DFT results

LDA (VWN) gives tetragonal Ta4AlW5 [P4/mmm] an electronic density of states near the Fermi level (within about 0.2 eV) of 0.726 states/eV per atom. HSEsol gives SrMgAuAg [R3m] an electronic density of states near the Fermi level (within about 0.2 eV) of 0.394 states/eV per atom and an avg. Fermi velocity v_F of 8.255 10⁵ m/s. OFR2 gives Al8Si [I4/mmm] an electronic density of states near the Fermi level (within about 0.2 eV) of 0.404 states/eV per atom. HSE06 predicts that tetragonal TiPt5P [P4/mmm] ([110]–[001] shear strain: +0.75%) has an electronic density of states near the Fermi level (within about 0.2 eV) of 0.406 states/eV per atom, a strain energy of 0.127 meV atom⁻¹ and a τ_shear of 0.378 GPa. HSEsol predicts that monoclinic ZrTiTe4 [P2/m] ([010]–[100] shear strain: +1.8%) (remark: doubtful) has an electronic density of states near the Fermi level (within about 0.2 eV) of 0.232 states/eV per atom. AM05 gives cubic La7In [Fm-3m] (uniaxial strain ∥ [110]: +4.5%) an electronic density of states near the Fermi level (within about 0.2 eV) of 1.284 states/eV per atom, a strain energy of 8.416 meV atom⁻¹ and an axial stress under uniaxial loading (tensile positive) of 1.614 GPa. r²SCAN-L predicts that hexagonal Sc4AlC2Sb [P-6m2] has an electronic density of states near the Fermi level (within about 0.2 eV) of 0.351 states/eV per atom. HSEsol predicts that tetragonal TaSiAs [P4/nmm] has an electronic density of states near the Fermi level (within about 0.2 eV) of 0.239 states/eV per atom. SCAN predicts that tetragonal Zr2Ru [I4/mmm] has an electronic density of states near the Fermi level (within about 0.2 eV) of 0.925 states/eV per atom and an avg. Fermi velocity v_F of 3.527 10⁵ m/s. TASK gives PtAgCu3 [R3m] an electronic density of states near the Fermi level (within about 0.2 eV) of 0.298 states/eV per atom. vdW-DF3-opt1 predicts that tetragonal InB4P3As2 [I-4m2] has an electronic density of states near the Fermi level (within about 0.2 eV) of 0.261 states/eV per atom. PBEsol gives tetragonal Mg2NbPd3 [P4/mmm] (biaxially strained by +2% in the (100) plane) an electronic density of states near the Fermi level (within about 0.2 eV) of 0.450 states/eV per atom and an avg. in-plane stress (+ = tension) of 4.508 GPa. M06-SX gives TaCo2Al [Fm-3m] (-2.25% biaxial strain in the (001) plane) an electronic density of states near the Fermi level (within about 0.2 eV) of 0.119 states/eV per atom, a DOS spin polarization near E_F of 84.73 % and a maximum spin magnetic moment on a single atom of 1.388 μ_B. Experiment gives unstrained TaCo2Al (Fm-3m) an ordered moment of 0.75 μB (for Co). OFR2 gives orthorhombic SnGe5C2 [Cmm2] an electronic density of states near the Fermi level (within about 0.2 eV) of 0.141 states/eV per atom. TASK predicts that tetragonal AgIn2BiS2 [I-4m2] has an electronic density of states near the Fermi level (within about 0.2 eV) of 0.076 states/eV per atom. HISS predicts that hexagonal FeGa2Al6 [P-62m] has an electronic density of states near the Fermi level (within about 0.2 eV) of 0.231 states/eV per atom, a DOS spin polarization near E_F of 5.37 % and a maximum spin magnetic moment on a single atom of 1.734 μ_B. HSE06 gives rock-salt HfN [Fm-3m] (+2.4% uniaxial strain along [111], other dimensions held) an electronic density of states near the Fermi level (within about 0.2 eV) of 0.265 states/eV per atom, an avg. Fermi velocity v_F of 12.10 10⁵ m/s, a strain energy of 8.438 meV atom⁻¹ and an axial stress under uniaxial loading (tensile positive) of 9.900 GPa. r²SCAN+SOC predicts that TiCo2Si [Fm-3m] has an electronic density of states near the Fermi level (within about 0.2 eV) of 0.216 states/eV per atom, a maximum spin magnetic moment on a single atom of 1.151 μ_B and a largest orbital moment magnitude on any atom of 0.024 μ_B. LDA gives trigonal Nb2Ru4Mo3 [P-3m1] an electronic density of states near the Fermi level (within about 0.2 eV) of 1.051 states/eV per atom. HSEsol predicts that monoclinic TiGaTa2C4 [P2/m] has an electronic density of states near the Fermi level (within about 0.2 eV) of 0.164 states/eV per atom. HSE06 predicts that cubic MgScZnSn [F-43m] has an electronic density of states near the Fermi level (within about 0.2 eV) of 0.626 states/eV per atom and an avg. Fermi velocity v_F of 6.162 10⁵ m/s. HSE06 gives DyRu2P2 [I4/mmm] an electronic density of states near the Fermi level (within about 0.2 eV) of 0.269 states/eV per atom, a DOS spin polarization near E_F of 0.76 % and a maximum spin magnetic moment on a single atom of 5.039 μ_B. MS1 gives orthorhombic Al2B3As3Sb2 [Imm2] (under 16 GPa pressure) (remark: doubtful: the result may owe much to the strain of another method's geometry) an electronic density of states near the Fermi level (within about 0.2 eV) of 0.178 states/eV per atom. r²SCAN+D3(BJ) gives monoclinic NbMoSi4 [C2/m] (under 6 GPa pressure) an electronic density of states near the Fermi level (within about 0.2 eV) of 0.255 states/eV per atom. HISS gives B19 MoRh (uniaxial strain ∥ [010]: +1.2%) an electronic density of states near the Fermi level (within about 0.2 eV) of 0.599 states/eV per atom, an avg. Fermi velocity v_F of 6.414 10⁵ m/s, a strain energy of 3.215 meV atom⁻¹ and an axial stress under uniaxial loading (tensile positive) of 6.189 GPa. LDA predicts that tetragonal NbPd4 [I4/m] (biaxially strained by -1.5% in the (001) plane) has an electronic density of states near the Fermi level (within about 0.2 eV) of 0.827 states/eV per atom. PBEsol predicts that Y3CoNi2 [P4/mmm] has an electronic density of states near the Fermi level (within about 0.2 eV) of 0.585 states/eV per atom, a DOS spin polarization near E_F of 5.14 %, a G_H of 39.22 GPa, a polycrystalline Young's modulus (Hill) of 103.3 GPa, an elastic tensor component C11 of 154.2 GPa and an elastic tensor component C12 of 61.01 GPa. PBEsol gives trigonal Pb2GeSn [P3m1] (under biaxial strain of -2.4% in the (0001) plane, other dimensions fixed) an electronic density of states near the Fermi level (within about 0.2 eV) of 0.176 states/eV per atom, a strain energy of 11.69 meV atom⁻¹ and an avg. in-plane stress (+ = tension) of -2.380 GPa. r2SCAN predicts that Cr3Si-type Nb3Rh has an electronic density of states near the Fermi level (within about 0.2 eV) of 0.657 states/eV per atom, a G_H of 93.66 GPa, a polycrystalline Young's modulus (Hill) of 245.3 GPa, an elastic tensor component C11 of 400.6 GPa, an elastic tensor component C12 of 121.5 GPa and an elastic tensor component C44 of 71.35 GPa. PBEsol predicts that rhombohedral Ta5Mo2 [R-3m] has an electronic density of states near the Fermi level (within about 0.2 eV) of 0.956 states/eV per atom, a G_H of 70.65 GPa, a polycrystalline Young's modulus (Hill) of 192.0 GPa, an elastic tensor component C11 of 312.1 GPa, an elastic tensor component C12 of 187.2 GPa and an elastic tensor component C13 of 170.9 GPa. LDA (VWN) gives orthorhombic Li2Ga [Cmcm] (uniaxial strain ∥ [010]: -1%) an electronic density of states near the Fermi level (within about 0.2 eV) of 0.236 states/eV per atom. SOGGA predicts that orthorhombic MgScTiCSn [Pmmm] (uniaxial strain ∥ [010]: +1.5%) has an electronic density of states near the Fermi level (within about 0.2 eV) of 0.585 states/eV per atom, a strain energy of 2.074 meV atom⁻¹ and an axial stress under uniaxial loading (tensile positive) of 2.698 GPa.